Simulation summary

With optB86b-vdW, we obtain for ordered AlP0.2As0.6Sb0.2 (space group Imm2, No. 44) (on the lattice of Ga5PAs3Sb) (remark: doubtful) a directionally averaged hole effective mass (harmonic mean) of 0.272 m_e. Calculations on alpha-carbon monoxide (space group P2_13, No. 198) (at 2 GPa) with rev-vdW-DF2 yield an average volume per atom of 16.4 Å3/atom. With r2SCAN meta-GGA, we obtain for indium gallium aluminum arsenide (In2Ga3AlAs6) (space group P1, No. 1) (C2 order with 43% unlike pairs) a calculated Eg of 0.76 eV. Calculations on the Mn-Ni-Al compound MnNi2Al5 (space group I4/mmm, No. 139) with r2SCAN meta-GGA yield a net magnetic moment μ of 0.33 Bohr magnetons per atom. Calculations on Ca2ZnSb2 (space group C2/m) (+2% biaxial strain in the (010) plane, other dimensions held) with N12 yield an average DOS within approximately ±0.2 eV of the Fermi level of 0.189 states/eV per atom. With r2SCAN+D3(BJ), we obtain for C4Cl4S3 (space group P-1, No. 2) an average volume per atom of 20.7 Å3/atom. In experiments on it, the volume is 21.18 Å³/atom (180 K, diffraction). With MACE-MPA-0 (machine-learned potential), we obtain for cobalt iron nitride (CoFe3N4) (space group Pc, No. 7) an average volume per atom of 9.3 Å3/atom. With r2SCAN meta-GGA, we obtain for the Ru-Ag-Cu compound Ru2AgCu5 (space group P3m1, No. 156) (-1.5% uniaxial strain along [0001]) an average volume per atom of 12.9 Å3/atom. With GLLB-SC, we obtain for V2O5 (space group P-1) a calculated Eg^dir of 3.990 eV. In experiments on V2O5 (Pmmn), the smallest direct gap is 2.3 eV (powder, diffuse reflectance). With PBE0@PBE, we obtain for WTeO6 (space group Cmmm) a calculated Eg of 3.57 eV. Calculations on ordered TiFeRhGa0.5Al0.5 (space group P-4m2, No. 115) with DFT (PBEsol) yield an average volume per atom of 12.8 Å3/atom. Calculations on lanthanum yttrium bismuth telluride (La2YBiTe2) (space group Imm2, No. 44) (+1.2% uniaxial strain along [001]) with r2SCAN meta-GGA yield an average volume per atom of 33.6 Å3/atom.